Computed values

## Hg2PbSTe3Zn (Pmm2)
PBE0 results
volume per atom: 34 Å^3/atom

## Hf3P4ScTi4 (I4mm)
DFT-PBEsol results
volume per atom: 16 Å^3/atom

## BeCdSe2 (Cm), -0.75% equibiaxial strain in (010)
PET-OMat-S (machine-learned potential) results
volume per atom: 23 Å^3/atom

## As3GaIn3Sb (R3m)
GAM results
volume per atom: 31 Å^3/atom

## CdCu2S2SeSnTe (P1)
DFT-HSE06 results
volume per atom: 24 Å^3/atom

## ReB2-type B2Ru, under uniaxial strain of +1% in the [0001] direction
DFT (LDA) results
volume per atom: 9 Å^3/atom
experiment: unstrained B2Ru (Pmmn): volume 8.97 Å³/atom (diffraction)

## MgHgSe2 (Cm)
DFT-PBEsol results
volume per atom: 27 Å^3/atom

## AuGaTi (F-43m)
PET-OMAD-S (machine-learned potential) results
volume per atom: 18 Å^3/atom

## Br3GaNa (C2/m)
PET-OMat-S (machine-learned potential) results
remark: doubtful: it relaxed to a cell whose proportions differ from the given one's by over 8%
volume per atom: 38 Å^3/atom

## La2AsTe (R-3m)
r²SCAN+SOC results
volume per atom: 32 Å^3/atom

## MgGeZn2S4 (Pmm2)
DFT (LDA) results
volume per atom: 24 Å^3/atom

## HfMg2N4Ti (P2/m)
DFT-HSE06 results
volume per atom: 10 Å^3/atom

## 3R-MoSe2 (R3m)
GFN1-xTB (tight binding) results
remark: doubtful: it relaxed to a cell whose proportions differ from the given one's by over 8%
volume per atom: 20 Å^3/atom

## KNaHfF6 (P312)
SevenNet-0 (machine-learned potential) results
volume per atom: 18 Å^3/atom

## NbRu2 (Immm)
SOGGA results
volume per atom: 15 Å^3/atom

## Pt5ScSi (P4/mmm)
DFT-PBEsol results
volume per atom: 15 Å^3/atom

## B2 InRh, -2% equibiaxial strain in (001)
DFT-PBEsol results
volume per atom: 16 Å^3/atom
experiment: unstrained InRh (Pm-3m): volume 16.32 Å³/atom (diffraction)

## GeO4Sr2 (Ama2), -2% equibiaxial strain in (010)
SevenNet-l3i5 (machine-learned potential) results
volume per atom: 16 Å^3/atom

## Ge4Ta3Te4Zr (I4mm)
DFT (LDA) results
volume per atom: 21 Å^3/atom

## AgC2Cs (P4_2/mmc)
r²SCAN+D3(BJ) results
volume per atom: 29 Å^3/atom

## Ba2MgIn3 (Cm), at 1 GPa
DFT-r2SCAN results
volume per atom: 32 Å^3/atom

## Na2HgTe2 (I4/mmm)
r²SCAN+D3(BJ) results
volume per atom: 35 Å^3/atom

## CSiSnZr (P3m1)
DFT-r2SCAN results
volume per atom: 19 Å^3/atom

## Al4Sb5Sc (I-4)
DFT-PBEsol results
volume per atom: 30 Å^3/atom